First-principles data

When Ga2AlN3 (alloy, P63mc) is measured, the band gap is 4.09 eV (film, photoluminescence peak). Ga2AlN3 in P63mc was studied in GW (G0W0@PBEsol), where its theoretical E_gap equals 3.86 eV.
AlInScN₃ in C2/m was studied in vdW-DF2, where its mean atomic volume equals 11.8 Å³/atom.
Within PBE+D3(BJ), SbAlSe₂Te in R3m is found to have a mean atomic volume of 25.3 Å³/atom.
Within GLLB-SC, ordered Ga₀.₅Al₀.₅N in P3m1 (+2.4% biaxial strain in (0001), no Poisson relaxation) is found to have a reciprocal of the direction-averaged inverse hole effective mass of 0.573 mₑ.